Simulation summary

crystal, symmetry, case, method, remark, result, lab value
monoclinic BiSeBr, P2₁/m, shear strain of +3.38% between the [010] and [100] directions, r2SCAN+D3(BJ), without LO-TO splitting, highest Γ-point phonon frequency 183 cm-1, "BiSeBr (Pnma): highest zone-centre phonon = 180 cm⁻¹ (film, Raman)"
hexagonal PbTe, P6₃/mmc, +1.2% biaxial strain parallel to (112̄0), HSE06, -, calculated band gap 0.46 eV, "unstrained PbTe (rock salt, Fm-3m): band gap = 0.19 eV (4 K, earlier experiment)"
Mg3CdTeS3, R3m, "+1% uniaxial strain along [11-20], other dimensions held", PBEsol, -, lowest optical phonon frequency at Γ (imaginary shown as negative) 60.66 cm-1; ⟨ε_∞⟩ 5.117; long-wavelength index of refraction (isotropic average) 2.262, -
TiVN, P4/mmm, -, PET-OMat-S (machine-learned potential), without LO-TO splitting, highest Γ-point phonon frequency 603 cm-1, -
1T-VSe₂, -, -, BEEF-vdW, doubtful: it relaxed to a cell whose proportions differ from the given one's by over 8%, density of states within about 0.4 eV of the Fermi energy 0.671 states/eV per atom; spin polarisation in the vicinity of the Fermi level 27.82 %; highest spin magnetic moment among all atomic sites 0.867 μ_B, -
monoclinic WAlO₄, C2/m, +1% biaxial strain parallel to (001), DD-r2SCANH, -, calculated band gap 2.83 eV, -
triclinic Cu₄Zn₂Sn₂Se₇S, P1, under 3 GPa pressure, HSEsol, -, calculated min. direct gap 0.767 eV, -
Ni3In, P63/mmc, -, r²SCAN, -, lowest optical phonon frequency at Γ (imaginary shown as negative) 85.42 cm-1, -
orthorhombic Ge₈SiC, Imm2, -3.6% biaxial strain parallel to (001), GFN1-xTB (tight binding), -, calculated band gap 0.00 eV, -
tetragonal GdOH, P4/nmm, -, r²SCAN, -, lowest optical phonon frequency at Γ (imaginary shown as negative) 107.3 cm-1, -
orthorhombic TaRuAl, Imma, -, PBEsol+DMFT, -, largest persistent d-electron local moment in the paramagnet 0.196 μ_B; maximum instantaneous local moment of a d shell 1.504 μ_B; ratio of the quasiparticle effective mass to the band mass 1.141, -
cubic ScHfMo₄, F4̄3m, under 10 GPa pressure, PBEsol+DMFT, -, largest persistent d-electron local moment in the paramagnet 0.078 μ_B; maximum instantaneous local moment of a d shell 1.760 μ_B; ratio of the quasiparticle effective mass to the band mass 1.061, -
orthorhombic Rb₂VCl₃F, Immm, -, r²SCAN, not the ground state, mean atomic volume 25.2 A^3/atom, -
BeO, F-43m, -, AM05, -, maximum zone-centre vibrational frequency of the computational cell 911.6 cm-1, -
cubic Co₃InN, Pm3̄m, -, HSE12s, -, magnetic moment 0.74 μ_B/atom, -
monoclinic InGa₂P₂Sb, Cm, -, MACE-MPA-0 (machine-learned potential), without LO-TO splitting, highest Γ-point phonon frequency 327 cm-1, -
monoclinic Sn₃Te₂I₂, C2/m, -, r2SCAN+rVV10, -, lowest optical phonon frequency at Γ (imaginary shown as negative) 34.17 cm-1, -
Zr3SeS5, R3, -, PET-OMat-S+D3(BJ) (machine-learned potential), without LO-TO splitting, highest Γ-point phonon frequency 328 cm-1, -
MnLi5, Cmmm, on the lattice of MnPt5, HSE06, -, calculated band gap 0.00 eV, -
monoclinic GaNbO₄, C2/m, -, r²SCAN, -, mean Nb–neighbor distance (6 nearest neighbors) 2.019 angstrom, -
rhombohedral Ta₅W₂, R3̄m, -, EAM (force field), -, lowest optical phonon frequency at Γ (imaginary shown as negative) 98.20 cm-1, -
tetragonal Pb₃HfTi₂O₉, P4mm, -, HSE06, -, mean atomic volume 13.6 A^3/atom, -
rhombohedral Sn₃SSe₅, R3, -, r2SCAN+rVV10, -, ΔH_f -0.48 eV per atom, -
rutile-type IrO₂, -, -, r2SCAN+D3(BJ), -, (ρλ)_c 16.02 10⁻¹⁶ Ω m², -
NbWMo4, Cmmm, -, PBEsol, -, polycrystalline longitudinal sound velocity 6.084 km s⁻¹; polycrystalline shear wave velocity 3.211 km s⁻¹; elastic Debye temperature θ_D 426.9 K, -
orthorhombic SrAg₂SiTe₄, I222, -, optB88-vdW, -, mean atomic volume 31.6 A^3/atom, -
Ti2PdSi2, Immm, -, HSE03, -, mean atomic volume 14.8 A^3/atom, -
rhombohedral Ga₂NP, R3m, +3% biaxial strain parallel to (0001), LDA, -, mean atomic volume 16.0 A^3/atom, -
monoclinic Al₃W₂Mo, P2/m, -, RPA@r2SCAN, -, ΔH_f 0.04 eV per atom, -
Co3Si, Pm-3m, -, PBEsol, -, lowest optical phonon frequency at Γ (imaginary shown as negative) 197.2 cm-1, -
hexagonal Au₅Si, P6̄2m, -, r²SCAN, -, ΔH_f 0.14 eV per atom, -
cubic RbCsS, F4̄3m, -, LDA, -, electron effective mass m* 0.34 m₀, -